formula & symmetry & system & theory & remark & result & expt. \\
\hline
Co4PtNi2 & R3m & - & DFT (PBEsol) & - & magnetic moment 1.20 μB per atom & - \\
Ga5AlP4As2 & Pm, No. 6 & N substituting for P (NP) (site 1 of 4), 1 out of 8 & r2SCAN meta-GGA & - & a-axis length 6.680 Å; cell length b 3.857 Å; c lattice constant 9.414 Å; average of the 4 shortest interatomic distances from the doping site 2.083 Å; relative change in volume per atom -4.176 % & - \\
Ti4Fe & I4/m, No. 87 & - & DFT (PBEsol) & - & average volume per atom 14.8 Å3/atom & - \\
ordered BiI0.5Br2.5 & P1, No. 1 & - & r2SCAN meta-GGA & doubtful: it includes the strain energy of another functional's geometry & ΔEf -0.93 eV/atom & - \\
PtGe2 & Pnnm & - & DFT (PBEsol) & - & average volume per atom 17.4 Å3/atom & volume = 17.39 Å³/atom (diffraction) \\
Fe3Ge2(10-11) surface & R-3m, No. 166 & 12.5 Å thick layer & DFT (PBEsol) & - & electronic density of states near the Fermi level (within about 0.2 eV) 0.681 states/eV per atom; electron spin polarization in an energy window around EF -17.75 %; maximum local spin moment 2.165 μB & - \\
TaPt & - & (110) slab, t_film ≈ 9 Å, surface ∥ parent {11-22}_hex, Cu replacing the outermost Pt & HSE06 hybrid DFT & - & calculated band gap Eg 0.00 eV & - \\
HfTa2Nb3N6 & P-6m2 & neutral Hf-on-Ta antisite, 48-atom cell & AM05 & - & electronic density of states near the Fermi level (within about 0.4 eV) 0.244 states/eV per atom & - \\